Calculated properties

In2GaP3 in P3m1, +0.75% uniaxial strain along [0001]; GGA-PBEsol; lattice constant a: 4.046 Å; cell length c: 10.04 Å; density: 4.579 g/cm^3; average nearest-neighbor distance ⟨d_NN⟩: 2.451 Å; minimum distance from P to its nearest neighbors: 2.360 Å; maximum distance from P to its first-shell neighbors: 2.557 Å
TaNbN2 in #187; LDA; DOS near E_F (about ±0.2 eV): 0.197 states/eV per atom; avg. Fermi velocity v_F: 4.330 10⁵ m/s
NaBaGaF6 in #149; PET-MAD-S 1.6 (machine-learned potential) (remark: without LO-TO splitting); top zone-centre optical mode: 531 1/cm
BiAlO3 in R-3; GGA-PBEsol; formation energy: -2.16 eV/atom
CrWN2 in #187, (0001) in-plane biaxial strain of -0.5%; GGA-PBEsol; computed electronic band gap: 0.00 eV
HfCo6Ge4Si2 in P-6m2; MACE-MPA-0 (machine-learned potential); bulk elastic modulus: 183 GPa
FeSi-type ruthenium monosilicide in #198; GGA-PBE; computed electronic band gap: 0.23 eV [measured: band gap = 0.26 eV (electrical transport)]
rock-salt AgBr in Fm-3m; r²SCAN; lattice constant a: 5.784 Å; density: 6.445 g/cm^3; average nearest-neighbor distance ⟨d_NN⟩: 2.892 Å [measured: a = 5.767 Å (rock salt), density = 6.47 g/cm³ (single crystal, 293 K)]
AlInGa4N6 in #8; GGA-PBE; atomic volume: 12.2 Å3/atom
Ag2PbSbI in #156; rev-vdW-DF2; density: 7.436 g/cm^3; average nearest-neighbor distance ⟨d_NN⟩: 2.874 Å; lattice constant a: 4.623 Å; cell length c: 8.105 Å; mean Sb-site bond distance (CN = 7): 2.923 Å
SnTiO2S in #25; optB88-vdW (remark: doubtful: it relaxed to a cell whose proportions differ from the given one's by over 8%); formation energy: -2.04 eV/atom
HfNb3WC5 in #160; GGA-PBE (remark: doubtful: it includes the strain energy of another functional's geometry); formation energy: -0.53 eV/atom
CaPbSe2 in #123; GGA-PBE; computed E_g (direct): 0.753 eV
WMo4 in #87, (100) in-plane biaxial strain of +0.5%; PET-OMat-S (machine-learned potential); atomic volume: 16.0 Å3/atom
GaAlP2 in P-4m2, on the lattice of GaAlAs2; GGA-PBE; G_VRH: 42.86 GPa; Young's modulus (Voigt–Reuss–Hill average): 96.61 GPa; elastic modulus C11: 105.3 GPa; elastic modulus C12: 3.52 GPa; elastic modulus C13: 20.82 GPa
MgZn4S4Se in #160, under uniaxial strain of -0.75% in the [1-100] direction; LDA; lattice constant a: 3.806 Å; cell length c: 47.16 Å; density: 4.130 g/cm^3; average nearest-neighbor distance ⟨d_NN⟩: 2.318 Å; minimum distance from Zn to its nearest neighbors: 2.294 Å; maximum distance from Zn to its first-shell neighbors: 2.410 Å